{"formula": "orthorhombic SrPb₄Se₅", "sg": "Immm", "xc": "r²SCAN+rVV10", "V/N [Å3/atom]": 29.3}
{"formula": "orthorhombic Li₅TcN₄", "sg": "Pmmn", "xc": "r2SCAN meta-GGA", "V/N [Å3/atom]": 10.6}
{"formula": "orthorhombic Ca₂ZnSb₂", "sg": "Cmc2₁", "xc": "r²SCAN+rVV10", "V/N [Å3/atom]": 27.7}
{"formula": "triclinic PoCl₆F₂", "sg": "P-1", "xc": "r²SCAN+rVV10", "V/N [Å3/atom]": 24.2}
{"formula": "monoclinic Ba₂Ga(OH)₇", "sg": "C2/c", "xc": "r2SCAN meta-GGA", "V/N [Å3/atom]": 10.9}
{"formula": "triclinic C₁₂H₁₃Cl₃N₄O", "sg": "P-1", "xc": "r²SCAN+rVV10", "V/N [Å3/atom]": 10.6}
{"formula": "C12H10N4O3", "sg": "P-1", "xc": "r²SCAN+rVV10", "V/N [Å3/atom]": 9.3}
{"formula": "monoclinic PrPmO₂(O₂)", "sg": "Cm", "xc": "r2SCAN meta-GGA", "V/N [Å3/atom]": 14.6}
{"formula": "GdI2", "sg": "R3m", "xc": "r²SCAN+rVV10", "V/N [Å3/atom]": 36.5}
{"formula": "rhombohedral Tl₂CdMnBr₆", "sg": "R-3", "xc": "r²SCAN+U+rVV10", "V/N [Å3/atom]": 30.0}
{"formula": "rhombohedral Eu₃UO₆", "sg": "R-3", "xc": "r2SCAN meta-GGA", "V/N [Å3/atom]": 16.8}
{"formula": "cubic AgIr₄Te₈", "sg": "F-43m", "xc": "r²SCAN+rVV10", "V/N [Å3/atom]": 26.5}
{"formula": "rhombohedral RbTl₂Rh₃F₁₂", "sg": "R-3m", "xc": "r2SCAN meta-GGA", "V/N [Å3/atom]": 16.2}
{"formula": "monoclinic Na₂TlFeO₄", "sg": "P2/m", "xc": "r²SCAN+U", "V/N [Å3/atom]": 12.1}
{"formula": "YZrRu2", "sg": "P4/mmm", "xc": "r2SCAN meta-GGA", "V/N [Å3/atom]": 18.3}
{"formula": "rhombohedral Rb₃PaU₃Te₈", "sg": "R-3m", "xc": "r²SCAN+rVV10", "V/N [Å3/atom]": 41.0}
{"formula": "CaAgIn4", "sg": "Cmcm", "xc": "r2SCAN meta-GGA", "V/N [Å3/atom]": 24.8}
{"formula": "monoclinic Ba₂PuO₅", "sg": "C2/c", "xc": "r²SCAN+U", "V/N [Å3/atom]": 18.0}
{"formula": "tetragonal ordered Mg₃In₀.₂₅Ga₀.₇₅", "sg": "P4/mmm", "xc": "r2SCAN meta-GGA", "V/N [Å3/atom]": 20.6}
{"formula": "trigonal CaBeSbH", "sg": "P3m1", "xc": "r2SCAN meta-GGA", "V/N [Å3/atom]": 17.3}
{"formula": "pyrite-type MgTe₂", "xc": "r²SCAN+rVV10", "V/N [Å3/atom]": 29.1, "experimental value": "volume = 28.89 Å³/atom (diffraction)"}
{"formula": "monoclinic Rb₃Tl₂PuO₆", "sg": "C2/m", "xc": "r2SCAN meta-GGA", "V/N [Å3/atom]": 20.0}
{"formula": "trigonal NbV₃Ga₂C₂", "sg": "P3m1", "xc": "r2SCAN meta-GGA", "V/N [Å3/atom]": 12.5}
{"formula": "trigonal RbWAsO₆", "sg": "P312", "xc": "r2SCAN meta-GGA", "V/N [Å3/atom]": 15.6}
{"formula": "Y6InGa2", "sg": "Immm", "xc": "r2SCAN meta-GGA", "V/N [Å3/atom]": 27.8}
{"formula": "tetragonal Ba₄MgIn₃", "sg": "P4/mmm", "xc": "r2SCAN meta-GGA", "V/N [Å3/atom]": 39.5}
{"formula": "monoclinic Y₄SbAs₂Te", "sg": "P2/m", "xc": "r²SCAN+rVV10", "V/N [Å3/atom]": 26.7}
{"formula": "CaMg6Ga", "sg": "Amm2", "xc": "r2SCAN meta-GGA", "V/N [Å3/atom]": 23.4}
{"formula": "monoclinic Ag₃CuF₇", "sg": "Cc", "xc": "r²SCAN+U", "V/N [Å3/atom]": 13.7}
{"formula": "La12Co6Te", "sg": "Im-3", "xc": "r2SCAN meta-GGA", "V/N [Å3/atom]": 28.4}
{"formula": "trigonal Cu₂FeScO₄", "sg": "P-3m1", "xc": "r²SCAN+U", "V/N [Å3/atom]": 12.1}
{"formula": "orthorhombic Fe₂Ni", "sg": "Cmcm", "xc": "r2SCAN meta-GGA", "V/N [Å3/atom]": 11.6}